Compound & Space group & System & Theory & Average volume per atom [Å3/atom] & observed \\
\hline
SnMgO2 & P4mm, no. 99 & - & PBE+D3(BJ) & 17 & - \\
MoW2Si6 & C222, no. 21 & +0.5% (100) biaxial strain & PBEsol & 13 & - \\
ZnCaSeTe & R3m, no. 160 & - & PBE & 26 & - \\
As3N5 & Imm2 & +1.2% biaxial strain in the (100) plane & r2SCAN & 12 & - \\
Al4P3As & Amm2 & - & PBE & 22 & - \\
CdMg2PI2Cl & P4/mmm, no. 123 & [001] axis strained uniaxially by +1% & PBE & 27 & - \\
rock salt lithium hydride & - & [111] axis strained uniaxially by -1% & LDA & 7 & unstrained LiH (Fm-3m): volume 8.45 Å³/atom (diffraction) \\
InAlAsSb & R3m & -3.6% biaxial strain in the (0001) plane & PET-OMAD-S (machine-learned potential) & 27 & - \\
WMoO6 & I4/mmm & at 7.5 GPa & PBEsol & 13 & - \\
Co3Ni2Si10 & C2/m & - & PBEsol & 13 & - \\
Mn4TaSc & P-6m2, no. 187 & +2.4% (0001) biaxial strain & PET-OMat-S (machine-learned potential) & 14 & - \\
AlTa2N3 & Immm, no. 71 & external pressure of 8 GPa & PET-OMat-S (machine-learned potential) & 10 & - \\
MgGeN2 & R3m & - & PBEsol & 12 & - \\
Ru3Cu & R-3m, no. 166 & - & PBE & 14 & - \\
δ-WN & P-6m2 & -0.5% biaxial strain in the (11-20) plane & PBE & 10 & unstrained WN (P-6m2): volume 10.23 Å³/atom (diffraction) \\
hafnium ditelluride & P-3m1, no. 164 & - & LDA & 28 & - \\
Pd3Cd3Sb2 & Pm & - & PBE & 21 & - \\
GaCoNa2O4 & C2/m, no. 12 & [010] axis strained uniaxially by +0.8% & PBEsol & 10 & - \\
SnWO5 & I4mm & - & r2SCAN & 18 & - \\
AlGaIn3Sb5 & Cm, no. 8 & [100] axis strained uniaxially by +1.5% & PET-MAD-S 1.6+D3(BJ) (machine-learned potential) & 32 & - \\
NbSrKSbO6 & F-43m, no. 216 & - & PBEsol & 14 & - \\
WTa2 & I4/mmm & - & PET-OMat-S (machine-learned potential) & 17 & - \\
B2NP & P-6m2, no. 187 & external pressure of 3 GPa & LDA & 12 & - \\
In7P5As2 & R3m & -2.4% uniaxial strain along [0001] & PBEsol & 26 & - \\